DFT results

Ni2SnSb (R-3m, rhombohedral), on the lattice of Au2SnSb by DFT (PBEsol) => mean distance to the nearest neighbour 2.688 Å, mean distance from the Ni site to its 6 nearest neighbours 2.643 Å
Sc6OsRu3Au2 (I4mm, tetragonal) by r2SCAN+SOC => density of states within about 0.4 eV of the Fermi level 0.392 states/eV per atom, energy of mixing from Sc3Ru2Au and Sc3Os2Au in the P4/mmm structure -1.474 meV/atom
Pt3Rh (P6_3/mmc, hexagonal) by AM05 => calculated band gap 0.00 eV
MoP (P-6m2) by AM05 => density of states within about 0.4 eV of the Fermi level 0.415 states/eV per atom
Mg2TaN3 (C2/c, monoclinic) by DFT (PBEsol) => static dielectric constant 22.4
ZnAl2O4 (Cmcm, orthorhombic) by DFT (PBEsol) => volume 8.7 Å³/atom [experimental value: ZnAl2O4 (Fd-3m): volume 9.44 Å³/atom (diffraction)]
WMoO6 (R3m, rhombohedral) by N12 => static dielectric constant 18.1
LaIBr2 (Cmc2_1, orthorhombic), +2% uniaxial strain along [100] by CHGNet 0.3.0+D3(BJ) (machine-learned potential) (remark: doubtful: it relaxed to a cell whose proportions differ from the given one's by over 8%) => lowest optical phonon at the zone centre (negative if imaginary) 32.50 cm⁻¹
Hg3S2Se (C2/c) by r2SCANh => calculated band gap 2.30 eV
Ra2ZnSO6 (Fm-3m, cubic) by HISS => volume 12.4 Å³/atom
Tl6AsPO8 (P3, trigonal) by DFT (PBEsol) => longitudinal speed of sound in a polycrystal 1.704 km/s, transverse speed of sound in a polycrystal 1.067 km/s, elastic Debye temperature 128.3 K
Fe2CoPtNi2 (P4mm, tetragonal), -1.6% biaxial strain in the (110) plane by DFT (PBEsol) => volume 11.5 Å³/atom
Sn2S3Te (Pmn2_1, orthorhombic) by r2SCAN+rVV10 => lowest optical phonon at the zone centre (negative if imaginary) 20.32 cm⁻¹
Sn4PbSe5 (I4/m, tetragonal), at 2 GPa by MACE-MPA-0 (machine-learned potential) => lowest optical phonon at the zone centre (negative if imaginary) 40.98 cm⁻¹
VPdPt2 (P4/mmm, tetragonal) by r2SCAN meta-GGA => volume 14.7 Å³/atom
Pt5Cd (Cmmm) by DFT (PBEsol) => bulk modulus 243 GPa